Simulation summary

crystal, symmetry, case, theory, calculated E_gap [eV], measured
CuHfZr, C2/m, -, PW91, 0.0, -
rutile SnO2(100), P42/mnm, 7.2 Å slab, HSE06@PBE, 3.0, "bulk SnO2 (rutile, P42/mnm): band gap = 3.59 eV"
ordered ZnGe0.5Si0.5N2, Pc, -, HSE06@PBE, 3.9, -
CdZn2Se3, P3m1, -, HSE06@PBE, 1.9, -
AlAs, -, "(10-10) film, film thickness ~14 Å", HSE06, 2.1, -
Na2HF, P4/mmm, -, HSE06@PBE, 4.7, -
AlB3N2P2, Cm, "sheet, 1L nanosheet", r2SCAN+D3(BJ), 1.9, -
Ga2Al2SiO8, C2/m, "(001) surface, 22.4 Å film", PBE0, 4.2, -
SnSi3, R3m, "(11-20) surface, 6.1 Å film, hydrogen-capped", HSE06, 2.1, -
CaCO(100), I4mm, 5.4 Å slab, PBE+D3, 0.0, -
MgBi, -, "(11-20) film, t ≈ 9 Å, outermost Mg atoms replaced with Zn", PBEsol, 0.0, -
chlorargyrite (AgCl), -, "(001) facet, 5.5 Å slab", PBE0@PBE, 3.6, bulk AgCl (Fm-3m): band gap = 3.0 eV
zinc-blende SnC(110), F-43m, "hydrogen-terminated film, 5.3 Å thick", PBE+D3, 2.3, -
Au9HgSn2(100), C2, 8.7 Å slab, PBE+D3(BJ), 0.0, -
Al3PAs2(100), I-4m2, 8.0 Å slab, PBEsol+D3(BJ), 1.2, -
ordered Ga0.5Al1.5O3, R-3, -, PBE0@PBE, 7.3, "Ga0.5Al1.5O3 (alloy, R-3c): band gap = 7.88 eV (film, XPS energy-loss onset)"